DFT results

Compound; Space group; Case; Method; Cell volume per atom [Å3/atom]; experimental value
Cu2O; Fm-3m; no spin; DFT (r2SCAN); 11.0; Cu2O (Pn-3m): volume 12.97 Å³/atom (diffraction)
Si2Se; Cmcm, #63; -; optB86b-vdW; 22.9; -
LaNi4Rh; Cmmm, #65; -; DFT (r2SCAN); 14.7; -
Hf4Ir2In5; Pbam, #55; -; DFT (r2SCAN); 20.7; -